Calculated properties

According to HSE06@PBE, HRb (space group Fm-3m) (fixed CsH cell) has a theoretical minimum direct band gap of 3.842 eV. When unstrained HRb (Fm-3m) is measured, the band gap is 4.91 eV (powder, optical transmission).

At the rSCAN level, β-Mg2Si (uniaxially strained by +2.4% along [111], zero transverse strain) shows a theoretical band-gap energy of 0.37 eV. Experiment gives unstrained Mg2Si (antifluorite, Fm-3m) a band gap of 0.77 eV (0 K).

According to r²SCAN+rVV10, NaTl-type LiZn has a DOS within ~0.2 eV of EF of 0.292 states/eV per atom and a mean Fermi velocity ⟨vF⟩ of 10.65 10⁵ m/s.

At the DFT (PBEsol) level, CNNbTi (space group I4_1md) shows a bulk modulus K of 302 GPa.

According to MACE-MPA-0+D3(BJ) (machine-learned potential), CdMgSSe (space group P3m1) has a formation energy from the elements of -0.99 eV atom⁻¹.

According to DFT (PBE), delta-AuSn (-1.6% biaxial strain parallel to (11-20)) has an average volume per atom of 23.8 Å³ per atom. Experiment gives unstrained AuSn (P63/mmc) a volume of 22.35 Å³/atom (diffraction).

According to PET-MAD-S 1.6 (machine-learned potential), N4NbTaZr2 (space group P-6m2) has a Voigt–Reuss–Hill shear modulus of 179.0 GPa, a Hill-averaged Young's modulus of 429.8 GPa, an elastic modulus C11 of 483.1 GPa, an elastic modulus C12 of 134.2 GPa, an elastic modulus C13 of 95.90 GPa and an elastic modulus C33 of 533.5 GPa.

At the PET-MAD-S 1.6 (machine-learned potential) level, AlB2-type B2Y (space group P6/mmm) (+1.5% biaxial strain parallel to (10-10)) shows an E_strain of 6.087 meV per atom and an average in-plane normal stress (+ tensile, − compressive) of 5.168 GPa.

According to DFT (PBEsol), hcp Lu (under 8 GPa) (remark: without LO-TO splitting) has a highest optical phonon frequency at Γ of 147 1/cm.

At the DFT (PBEsol) level, rutile ZnF2 (space group P42/mnm) (at 4 GPa) shows an average volume per atom of 11.2 Å³ per atom. In the lab, ZnF2 (P42/mnm) at ambient pressure shows a volume of 11.55 Å³/atom (diffraction).

According to DFT (PBEsol), B2 AlIr (remark: doubtful) has a DOS within ~0.2 eV of EF of 0.266 states/eV per atom.

According to DFT (PBEsol), half-Heusler ScAuSn (space group F-43m) (remark: without LO-TO splitting) has a highest optical phonon frequency at Γ of 208 1/cm.

According to PET-OMAD-S (machine-learned potential), β-HgS has a Voigt–Reuss–Hill shear modulus of 13.85 GPa, a Hill-averaged Young's modulus of 38.51 GPa, an elastic modulus C11 of 67.40 GPa, an elastic modulus C12 of 53.93 GPa, an elastic modulus C44 of 22.35 GPa and a maximum zone-centre vibrational frequency of the computational cell of 269.6 1/cm. In experiments on it, the C11 is 81.3 GPa (β, 300 K), the C12 is 62.2 GPa (β, 300 K) and the C44 is 26.4 GPa (β, 300 K).

According to DFT (PBE), AlB2-type VB2 (space group P6/mmm) has an average volume per atom of 7.9 Å³ per atom. In the lab, it shows a volume of 7.93 Å³/atom (295 K, diffraction).

According to DFT (PBEsol), MgZn2O3 (space group I4/mmm) (-0.75% uniaxial strain along [001]) (remark: doubtful) has an average strain perpendicular to the loading direction of 0.263 %.

At the DFT (PBEsol) level, ordered Ga0.5Al0.5Sb (space group P-4m2) shows a lowest optical phonon frequency at Γ (imaginary shown as negative) of 56.78 1/cm, an average lattice thermal conductivity at 300 K of 33.45 W m⁻¹ K⁻¹, a 300 K lattice thermal conductivity (LTC) transverse to the c axis of 34.55 W m⁻¹ K⁻¹, a lattice thermal conductivity κL along c at 300 K of 31.27 W m⁻¹ K⁻¹ and an average κL at 300 K (isotopically pure) of 34.20 W m⁻¹ K⁻¹.